Simulation summary

We ran LAK on rock-salt ScS (Fm-3m) (-2.25% uniaxial strain along [001], other dimensions held) and found that its calculated band gap Eg is 0.00 eV. Experiment gives unstrained ScS (Fm-3m) a band gap of 0 eV (metallic, no gap).
We ran HSE12 on ordered BaTe0.75S0.25 (Pm-3m, #221) and found that its calculated band gap Eg is 2.69 eV.
We ran DD-RSH-CAM on Mg2CdHgSe4 (Pm) (+1.5% biaxial strain in the (100) plane) and found that its calculated band gap Eg is 2.29 eV.
We ran HSE06 on Hf2GaC (R-3m) (-1.5% uniaxial strain along [11-20]) and found that its calculated band gap Eg is 0.00 eV.